{"formula": "Ba₂Au₆SiGe", "sg": "P4mm, No. 99", "case": "pressure: 2 GPa", "xc": "PBEsol", "remark": "doubtful: the k-mesh, or the interpolation on it, may be too coarse", "density of states within about 0.2 eV of the Fermi level [states/eV per atom]": 0.435}
{"formula": "Ba₄PbO₅", "sg": "I4/m, No. 87", "xc": "r2SCAN", "remark": "doubtful", "hole mass (harmonic mean over directions) [m_e]": 0.856}
{"formula": "Y₂Ni₅Si₂", "sg": "P4/mmm, No. 123", "xc": "HSE06", "volume [Å³/atom]": 14.5}
{"formula": "VPt₄S₆Se₄", "sg": "P3m1, No. 156", "xc": "LDA", "net magnetic moment [μB/atom]": 0.08}
{"formula": "MgCdGe₂O₄", "sg": "Pmm2, No. 25", "xc": "r2SCAN+D3(BJ)", "density [g/cm³]": 5.019, "mean distance to the nearest neighbour [Å]": 1.967, "lattice constant a [Å]": 3.208, "lattice constant b [Å]": 8.012, "lattice constant c [Å]": 4.454, "mean distance from the Ge site to its 4 nearest neighbours [Å]": 2.038}
{"formula": "HfTiAg", "sg": "I4mm", "xc": "RPA@r2SCAN", "formation energy [eV/atom]": -0.06}
{"formula": "Rb₃MnCl₅", "sg": "I4/mcm, No. 140", "case": "with the lattice vectors of Cs₃MnCl₅", "xc": "r2SCAN+rVV10", "largest spin moment on one atom [μB]": 4.398}
{"formula": "La3Al2In4", "sg": "C2/m", "xc": "PET-OMAD-S (machine-learned potential)", "lowest optical phonon at the zone centre (negative if imaginary) [cm⁻¹]": 21.37}
{"formula": "Xe", "sg": "Fm-3m", "case": "at 2 GPa", "xc": "r2SCAN+D3(BJ)", "hole mass (harmonic mean over directions) [m_e]": 0.963}
{"formula": "TiS₃", "sg": "P2₁/m, No. 11", "case": "sheared by +3% between the [010] and [001] axes", "measured": "unstrained TiS3 (P21/m): band gap 1.0 eV", "xc": "HSE06+D3", "computed band gap [eV]": 1.04}
{"formula": "Ba₂SnTe₃", "sg": "C2/c, No. 15", "xc": "optB86b-vdW", "remark": "doubtful: it includes the strain energy of another functional's geometry", "formation energy [eV/atom]": -1.29}
{"formula": "TaZrC₂", "sg": "C2/m, No. 12", "xc": "PBEsol", "density of states within about 0.4 eV of the Fermi level [states/eV per atom]": 0.280}
{"formula": "MnI₂", "sg": "C2/m, No. 12", "case": "with the lattice vectors of MnAt₂", "measured": "unstrained MnI2 (CdI2 type, P-3m1): ordered moment 4.6 μB (for Mn, helimagnetic phase)", "xc": "rVV10", "hole mass (harmonic mean over directions) [m_e]": 0.737, "largest spin moment on one atom [μB]": 4.523}
{"formula": "GaBSi4Sb2", "sg": "I-4", "xc": "r2SCAN", "volume [Å³/atom]": 21.3}
{"formula": "Na2FeRuO6", "sg": "R-3", "xc": "HSE06", "remark": "doubtful", "largest spin moment on one atom [μB]": 3.519}
{"formula": "Rb₂VCl₂Br₄", "sg": "I4/mmm, No. 139", "case": "FM configuration", "xc": "PBEsol", "lattice constant a [Å]": 7.257, "lattice constant c [Å]": 9.972, "density [g/cm³]": 3.873, "mean distance to the nearest neighbour [Å]": 2.656}
{"formula": "Ag₂F₃", "sg": "P4/mmm, No. 123", "xc": "PBEsol", "formation energy [eV/atom]": -0.93}
{"formula": "D88 Mn₅Ge₃", "case": "biaxially strained by -1.2% in the (0001) plane", "xc": "CHGNet 0.3.0 (machine-learned potential)", "energy relative to the unstrained cell [meV/atom]": 2.311, "mean in-plane stress, positive in tension [GPa]": -2.195}
{"formula": "NbCl₅", "sg": "P6₃/mmc, No. 194", "measured": "NbCl5 (C2/m): band gap 2.7 eV", "xc": "PBE0", "computed band gap [eV]": 4.65}
{"formula": "MoRuCoAl", "sg": "Pmmm, No. 47", "xc": "PBEsol+DMFT", "computed band gap [eV]": 0.00}
{"formula": "TaAlSi", "sg": "P2₁/m, No. 11", "case": "biaxially strained by +0.75% in the (010) plane", "xc": "r2SCAN", "volume [Å³/atom]": 15.5}
{"formula": "LiTmS₂", "sg": "R3̄m, No. 166", "xc": "r2SCAN", "formation energy [eV/atom]": -2.03}
{"formula": "RhAlCu₂", "sg": "Pmm2, No. 25", "case": "biaxially strained by -2% in the (001) plane", "xc": "HSE06", "computed band gap [eV]": 0.00}
{"formula": "NbVSe₄", "sg": "Pm, No. 6", "xc": "r2SCAN+D3(BJ)", "remark": "doubtful: the gap is so narrow that the bands may be crossed or inverted", "computed band gap [eV]": 0.04}
{"formula": "FeCoPtPd", "sg": "Pmmm, No. 47", "xc": "LDA", "orbital moment of the most magnetic element [μB]": 0.092}
{"formula": "C₁₁H₈BrN₃O", "sg": "P1̄, No. 2", "xc": "r2SCAN+rVV10", "remark": "doubtful", "hole mass (harmonic mean over directions) [m_e]": 2.970}
{"formula": "C₁₀H₁₆N₂O₂", "sg": "P1̄, No. 2", "case": "pressure: 1 GPa", "xc": "r2SCAN+D3(BJ)", "remark": "doubtful", "mean electron effective mass [m_e]": 2.03}
{"formula": "Ti3Si5Ge", "sg": "C2", "xc": "PBEsol", "elastic Debye temperature [K]": 689.5}
{"formula": "Y₃CoGaS₇", "sg": "P6₃, No. 173", "case": "NM calculation", "xc": "HSE06", "computed band gap [eV]": 0.00}
{"formula": "K₂TiBr₆", "sg": "I4/m, No. 87", "xc": "LDA", "volume [Å³/atom]": 27.5}
{"formula": "UCuP2", "sg": "I4/mmm", "measured": "saturation moment per atom 0.245 μB (single crystal, magnetisation)", "xc": "OFR2", "net magnetic moment [μB/atom]": 0.44}
{"formula": "SrB₂PbSe₆", "sg": "R3̄, No. 148", "xc": "MACE-MPA-0 (machine-learned potential)", "bulk modulus [GPa]": 28}